compound, space group, case, observed, theory, remark, result
Eu3CoO4, Pm-3m, -, -, GGA-PBEsol, -, DOS within ~0.2 eV of EF 1.347 states/eV per atom; spin polarization around the Fermi energy 82.35 %; max. atomic spin moment ms 6.540 μ_B
MgSnSeTe, P-6m2, at 0.5 GPa, -, r2SCAN+rVV10, -, DOS within ~0.2 eV of EF 0.515 states/eV per atom
niobium phosphide, P63/mmc, optimized from the NiAs prototype, -, GGA-PBE, -, DOS within ~0.2 eV of EF 0.434 states/eV per atom; Voigt–Reuss–Hill shear modulus 107.9 GPa; Young's modulus (Voigt–Reuss–Hill average) 270.9 GPa; relative energy E_rel (reference: I41md structure) 50.99 meV/atom; Poisson's ratio (Hill) 0.256; vL (polycrystal) 7.161 km/s
manganese metastannate, R3c, at 2.5 GPa, -, GGA-PBE, doubtful, DOS within ~0.2 eV of EF 0.084 states/eV per atom; spin polarization around the Fermi energy 79.03 %
iridium monosilicide, P213, at the lattice parameters of CoSi, -, WC, -, DOS within ~0.2 eV of EF 0.066 states/eV per atom
WMn, Pm-3m, -, -, SCAN, not the ground state, DOS within ~0.2 eV of EF 1.012 states/eV per atom; ⟨vF⟩ 4.166 10⁵ m/s; spin polarization around the Fermi energy 50.46 %; max. atomic spin moment ms 1.796 μ_B
Cd2ZnSe2Te, Immm, -, -, GGA-PBE, -, DOS within ~0.2 eV of EF 0.229 states/eV per atom
InCuH2O2, P-4m2, -, -, GGA-PBE, doubtful, DOS within ~0.2 eV of EF 0.111 states/eV per atom
SnSi3C2Ge2, Cmm2, at 5 GPa, -, DFT-LDA, -, DOS within ~0.2 eV of EF 0.203 states/eV per atom
SbB3N4, Pmm2, -, -, GFN1-xTB (tight binding), -, DOS within ~0.2 eV of EF 0.322 states/eV per atom
Fe3Ge, Pm-3m, -, "ordered moment 2.2 μB (for Fe, by magnetisation measurements)", revPBE, -, DOS within ~0.2 eV of EF 0.761 states/eV per atom; ⟨vF⟩ 2.859 10⁵ m/s; spin polarization around the Fermi energy -24.38 %; max. atomic spin moment ms 2.329 μ_B
ordered Sn1.5Si0.5C, P3m1, -, -, DFT-LDA, -, DOS within ~0.2 eV of EF 0.323 states/eV per atom
Ni3Cu5, Cm, +0.75% (001) biaxial strain, -, GGA-PBEsol, doubtful, DOS within ~0.2 eV of EF 0.778 states/eV per atom
Cr4GaAlC2, P-6m2, -, -, RPBE, -, DOS within ~0.2 eV of EF 0.786 states/eV per atom
Mn2SeTe, P-6m2, -, -, GGA-PBE, doubtful, DOS within ~0.2 eV of EF 0.189 states/eV per atom
zinc-blende FeN, F-43m, -, -, GGA-PBEsol, -, DOS within ~0.2 eV of EF 0.645 states/eV per atom; ⟨vF⟩ 3.713 10⁵ m/s
CoNiGeSi, P21, -, -, revPBE, -, DOS within ~0.2 eV of EF 0.469 states/eV per atom
antimony arsenide, R3m, -, -, r2SCAN+D3(BJ), -, DOS within ~0.2 eV of EF 0.064 states/eV per atom
BiTaO2Se2, Cmmm, -, -, optB88-vdW, -, DOS within ~0.2 eV of EF 0.390 states/eV per atom
PtNi3Ge2Si2, Pm, -, -, r²SCAN, -, DOS within ~0.2 eV of EF 0.312 states/eV per atom
AgCu2Sn, Pm, -, -, AM05, -, DOS within ~0.2 eV of EF 0.253 states/eV per atom
HfZr2MoC2N2, Cm, +1.5% (001) biaxial strain, -, r²SCAN, -, "DOS within ~0.2 eV of EF 0.453 states/eV per atom; strain energy 6.870 meV/atom; average in-plane normal stress (+ tensile, − compressive) 5.760 GPa"
PtNiSi2, Pmn21, at 3 GPa, -, GGA-PBE, -, DOS within ~0.2 eV of EF 0.291 states/eV per atom
LuSnPBr, R3m, -, -, r2SCAN+rVV10, -, DOS within ~0.2 eV of EF 0.520 states/eV per atom; ⟨vF⟩ 2.608 10⁵ m/s